DFT results

Calculations on Zn<sub>7</sub>S<sub>4</sub>Se<sub>3</sub> in #160 (ordered, space group R3m, 29% unlike pairs) with GGA-PBEsol yield a mean atomic volume of 20.5 Å3/atom.
With PET-OMAD-S (machine-learned potential), we obtain for TaNb3Sb4 in Pmm2 a mean atomic volume of 20.7 Å3/atom.
Calculations on an atomically thin sheet of SnTiS<sub>4</sub> (both in-plane lattice constants changed by -1.2%) with r²SCAN yield a computed minimum direct band gap of 0.970 eV.
With PBE+D3(BJ), we obtain for H<sub>2</sub>Sb<sub>2</sub>TiO<sub>6</sub> in #164 a computed bandgap energy of 2.36 eV.
With PBE+D3(BJ), we obtain for ordered MoTe<sub>0.5</sub>S<sub>1.5</sub> in #8 (under uniaxial strain of +1% in the [001] direction) a mean atomic volume of 19.1 Å3/atom.
Calculations on Mg5ZnTe6 in P31m with GGA-PBEsol yield a directionally averaged hole effective mass (harmonic mean) of 0.397 m0.
With GGA-PBEsol, we obtain for WTiO<sub>5</sub> in #38 a lattice parameter a of 3.760 angstrom, a length of lattice vector b of 3.801 angstrom, a unit-cell edge length c of 12.67 angstrom, a crystal density of 5.715 g/cm^3, an average distance from each atom to its closest neighbor of 1.884 angstrom and a distance from tungsten to the closest atom in its first coordination shell of 1.815 angstrom.
Calculations on SnPbO2 in Cmc21 with rev-vdW-DF2 yield a directionally averaged hole effective mass (harmonic mean) of 1.389 m0.
Calculations on ordered Sn<sub>0.5</sub>Ge<sub>0.25</sub>Si<sub>0.25</sub>O<sub>2</sub> in #82 with GGA-PBE yield a formation energy of -1.77 eV/atom.
Calculations on fcc iridium in #225 with GFN1-xTB (tight binding) yield a longitudinal sound speed in the polycrystalline material of 4.122 km/s, a transverse acoustic velocity v<sub>T</sub> in polycrystalline form of 2.278 km/s and a θ<sub>D</sub>^el of 304.6 K. In the lab, Ir (Fm-3m) shows a longitudinal speed of sound of 5.416 km/s (cubic, 0 K), a transverse speed of sound of 3050 m/s (fcc) and a Debye temperature of 420 K (calorimetric, limit T to 0 K).
Calculations on SbB<sub>5</sub>N<sub>6</sub> in #155 (cell parameters taken from AlB<sub>5</sub>N<sub>6</sub>) with DFT-LDA (remark: doubtful) yield a mean density of states in a window of roughly ±0.4 eV centred on E<sub>F</sub> of 0.381 states/eV per atom.
Calculations on h-scandium mononitride in #194 (under uniaxial strain of -3% in the [0001] direction) with PBEsol0 (remark: doubtful: it includes the strain energy of another functional's geometry) yield an E<sub>strained</sub> − E<sub>unstrained</sub> of 12.41 meV atom⁻¹.
Calculations on Tl<sub>2</sub>TeCl<sub>6</sub> in #225 (under uniaxial strain of +1% in the [001] direction) with DFT-LDA yield a conduction-band effective mass of 0.43 m0.
With PET-OMAD-S (machine-learned potential), we obtain for Sn2Ge3Si3 in Pm (+2.4% biaxial strain in the (001) plane) an E<sub>strained</sub> − E<sub>unstrained</sub> of 10.81 meV atom⁻¹ and a direction-averaged in-plane stress σ<sub>ip</sub> (positive for tension) of 2.879 GPa.
Calculations on aluminium tantalate in #65 with MACE-MPA-0 (machine-learned potential) yield a mean atomic volume of 10.6 Å3/atom. In the lab, AlTaO4 (C2/m) shows a volume of 11.73 Å³/atom (diffraction).
With GLLB-SC, we obtain for TiGe<sub>2</sub>O<sub>6</sub> in #21 (5 GPa) a computed minimum direct band gap of 7.267 eV.
With GGA-PBEsol, we obtain for Pb3ZrTi2O9 in Pm (-0.5% uniaxial strain along [010]) (remark: doubtful) a conduction-band effective mass of 1.01 m0.
With r²SCAN, we obtain for a two-dimensional crystal of FeCoTe₂ (biaxially strained in plane by +0.75%) (remark: doubtful) a WF of 4.08 eV.
Calculations on copper silver sulfide in #63 (ε<sub>biax</sub> = -3.6% in the (010) plane) with r²SCAN yield a softest optical mode frequency at q = 0 (negative if unstable) of 32.17 cm⁻¹.
Calculations on Cu<sub>3</sub>AgO<sub>2</sub> in #166 with SevenNet-0 (machine-learned potential) yield a formation energy of -0.38 eV/atom.
With DFT-LDA, we obtain for ordered Hf<sub>0.5</sub>Zr<sub>0.5</sub>O<sub>2</sub> in #115 (ε<sub>biax</sub> = +1.6% in the (001) plane) a lattice parameter a of 3.604 angstrom, a unit-cell edge length c of 5.074 angstrom, a crystal density of 8.409 g/cm^3, an average distance from each atom to its closest neighbor of 2.075 angstrom, a distance from hafnium to the closest atom in its first coordination shell of 2.072 angstrom and a longest Hf bond length in the first coordination shell of 2.345 angstrom.
With r²SCAN, we obtain for trinickel tellurate in #146 (remark: not the ground state) a maximum spin magnetic moment on a single atom of 1.647 μB. As measured, it has an ordered moment of 1.93 μB (for Ni, 1.5 K, neutron powder diffraction).
With GGA-PBEsol, we obtain for CoCs<sub>2</sub>Se<sub>2</sub> in #72 (remark: not the ground state) a computed bandgap energy of 0.00 eV.
Calculations on Ge8SSe4Te3 in Pm (+1.5% uniaxial strain along [010]) with HSE06@PBE yield a computed minimum direct band gap of 0.851 eV.
With GGA-PBEsol, we obtain for LaSb5O12 in R-3m (+1.2% biaxial strain in the (0001) plane) a computed bandgap energy of 3.07 eV.
Calculations on Ga<sub>2</sub>NP in #156 (cell parameters taken from Al<sub>2</sub>NP) with MS2 yield a mean density of states in a window of roughly ±0.2 eV centred on E<sub>F</sub> of 0.062 states/eV per atom.
Calculations on bismuth oxytelluride in #166 (cell parameters taken from Bi<sub>2</sub>O<sub>2</sub>Se) with PBE+D3(BJ) yield a mean density of states in a window of roughly ±0.2 eV centred on E<sub>F</sub> of 0.166 states/eV per atom.
With optB88-vdW, we obtain for TiZr2N3 in P-3m1 a formation energy of -1.94 eV/atom.
Calculations on ordered Sn<sub>0.4</sub>Si<sub>0.6</sub> in #8 (ε<sub>biax</sub> = +2% in the (001) plane) with GGA-PBE yield a mean atomic volume of 27.1 Å3/atom.
Calculations on C40 vanadium disilicide in #180 with GGA-PBEsol yield a lattice parameter a of 4.526 angstrom, a unit-cell edge length c of 6.319 angstrom, a crystal density of 4.760 g/cm^3, an average distance from each atom to its closest neighbor of 2.472 angstrom, a distance from vanadium to the closest atom in its first coordination shell of 2.486 angstrom and a longest V bond length in the first coordination shell of 2.640 angstrom. Experimentally, VSi2 (P6222) has a = 4.572, c = 6.373 Å (C40) and a density of 4.627 g/cm³ (X-ray).
Calculations on AuAg<sub>3</sub> in #221 (cell parameters taken from Ag<sub>3</sub>In) with PET-OMAD-S (machine-learned potential) yield a softest optical mode frequency at q = 0 (negative if unstable) of 90.39 cm⁻¹.
Calculations on trigonal tellurium in #154 with PBE+D3(BJ) yield a lattice parameter a of 4.310 angstrom, a unit-cell edge length c of 5.975 angstrom, a crystal density of 6.614 g/cm^3, an average distance from each atom to its closest neighbor of 2.917 angstrom, a distance from tellurium to the closest atom in its first coordination shell of 2.917 angstrom and a longest Te bond length in the first coordination shell of 2.917 angstrom. When Te (P3221) is measured, a = 4.456, c = 5.927 Å (hexagonal A8, 293 K) and the density is 6.24 g/cm³ (hexagonal (trigonal symmetry), 298 K).